Crystal  Space group  System  Functional  Remark  Result  measured
N-melilite La2N4O3Si3 (100)  -  3.9 Å film  WC  doubtful: it includes the strain energy of another functional's geometry  specific surface energy 1.61 J/m2  -
zinc-blende CdSe  -  -  r2SCAN+D3(BJ)  -  mean atomic volume 28.4 Å^3/atom  CdSe (P63mc): volume 28.05 Å³/atom (diffraction)
tetragonal CdTe3Zn2 (100)  #119  11.0 Å film  DFT (PBE)  -  valence band maximum below the vacuum level 5.12 eV  -
AuCuAl4  I422  neutral Cu-on-Al antisite, 24-atom cell  DFT (PBEsol)  -  average nearest-neighbor outward relaxation at the defect site 0.008 Å; largest host-atom relaxation distance 0.170 Å  -